First-principles data

With r²SCAN, we obtain for CoAlNa2O4 (space group P2/m) a computed bandgap energy of 1.81 eV.
With DSH, we obtain for C8H4As2 (space group P2_1/c) a computed bandgap energy of 3.06 eV.
Calculations on InGaZnO4 (space group R3m) (+1.5% shear strain between [11-20] and [1-100]) with r²SCAN yield a computed bandgap energy of 1.70 eV. Experimentally, unstrained InGaZnO4 (phase not stated) has a band gap of 3.4 eV.
With optB88-vdW, we obtain for Hg3Au4 (space group Immm) a computed bandgap energy of 0.00 eV.
Calculations on Ga6P2AsSb3 (space group P3m1) with HSE yield a computed bandgap energy of 0.00 eV.
With GGA-PBEsol, we obtain for YCr2Si2 (space group I4/mmm) (+1% biaxial strain in the (001) plane) a computed bandgap energy of 0.00 eV.
With r²SCAN, we obtain for wolframite-type NiMoO4 (space group P2/c) a computed bandgap energy of 1.30 eV. Experiment gives it a band gap of 1.7 eV (polycrystal, 295 K, optical reflectance edge).
Calculations on ordered W0.6Mo0.4N (space group Cm) with GGA-PBEsol yield a computed bandgap energy of 0.00 eV.
Calculations on TiCaF6 (space group Fm-3m) with WC yield a computed bandgap energy of 4.69 eV.
With AM05, we obtain for tetragonal CaTiO3 (space group I4/mcm) (-1.5% uniaxial strain along [110]) a computed bandgap energy of 2.30 eV. In experiments on unstrained CaTiO3 (Pnma), the band gap is 3.4 eV.
Calculations on C6H14N4O4S2 (space group P-1) (at 2 GPa) with PBE0-1/3 yield a computed bandgap energy of 5.08 eV.
Calculations on PbHgDy (space group F-43m) with GGA-PBEsol yield a computed bandgap energy of 0.00 eV.
Calculations on Hf2Ca3S7 (space group I4/mmm) (on the lattice of Ca3Hf2Se7) with HSE yield a computed bandgap energy of 1.39 eV.
Calculations on CS2 (space group Pbcn) with vdW-DF3-opt2 yield a computed bandgap energy of 3.02 eV.
Calculations on V5Zr4 (space group I4/mmm) (on the lattice of Ta4V5) with GGA-PBEsol yield a computed bandgap energy of 0.00 eV.
Calculations on stannite-type ZnCu2GeSe4 (+1.5% biaxial strain in the (110) plane) with HSE yield a computed bandgap energy of 0.77 eV. In the lab, unstrained ZnCu2GeSe4 (I-4) shows a band gap of 1.38 eV (powder, diffuse reflectance).